When Tl2BaSn2Te4 (C2/m, no. 12) (under uniaxial strain of -3% in the [010] direction) is calculated with r2SCAN, the calculated lowest direct bandgap is 0.949 eV.

In the lab, unstrained Ba2SnO4 (I4/mmm) shows a volume of 16.17 Å³/atom (diffraction). We ran rev-vdW-DF2 on Ruddlesden-Popper Ba2SnO4 (I4/mmm) (+0.8% biaxial strain in the (001) plane) and found that its V/N is 16.7 Å^3/atom.

We ran PBEsol on Mg2LaZnHg (Cmcm, no. 63) and found that its average distance between Hg and its 5 nearest neighbours is 2.794 Å.

When ZrNb2N3 (P4/nmm, no. 129) is calculated with PET-OMat-S (machine-learned potential), the formation energy per atom is -1.23 eV per atom.

When Y2SnAlC (P4/mmm, no. 123) is calculated with PET-OMat-S (machine-learned potential), the V/N is 20.4 Å^3/atom.

We ran TASK on Sr2AuP (R3m, no. 160) and found that its calculated lowest direct bandgap is 1.288 eV.

We ran rVV10 on Sc2SiGeSe6 (R3) (-4.5% biaxial strain in the (0001) plane, other dimensions held) and found that its lowest zone-centre optic mode frequency (negative when imaginary) is 85.16 1/cm.

We ran PBEsol+DMFT on NbP2 (C2/m, no. 12) (under uniaxial strain of +2.4% in the [010] direction) and found that its largest local d moment surviving at long times in the paramagnet is 0.000 μB, its largest instantaneous d-shell magnetic moment is 1.697 μB and its quasiparticle mass renormalization is 1.043.

When Y3Au2Zn (P4/mmm, no. 123) is calculated with BLYP, the DOS near E_F (about ±0.2 eV) is 0.721 states/eV per atom.

When Ti2Rh2Co3Ni (Fmmm, no. 69) is calculated with HISS, the V/N is 11.9 Å^3/atom.

We ran HSE06 on CaAs2 (C2/m, no. 12) (remark: doubtful: it includes the strain energy of another functional's geometry) and found that its energy relative to the P21/m phase is 110.0 meV atom⁻¹.

When Al6PAs5 (C222, no. 21) (biaxial ε_∥ = -0.75%, (001) plane) is calculated with PBEsol (remark: without LO-TO splitting), the highest-frequency Γ mode without LO–TO splitting is 417 1/cm.

We ran SevenNet-0 (machine-learned potential) on Pd2CuSn (Fmmm, no. 69) and found that its frequency of the highest optical mode at Γ in the computed cell is 176.8 1/cm.

When MnIrRhSn (Pmmm) is calculated with PBEsol (remark: not the ground state), the net magnetic moment μ is 1.07 μ_B/atom.

We ran HSE06 on Pb2Mg2S3Se (Pmm2) and found that its calculated lowest direct bandgap is 1.438 eV.

When Zr4NiSi (I422, no. 97) is calculated with r2SCAN+rVV10, the DOS near E_F (about ±0.2 eV) is 1.049 states/eV per atom.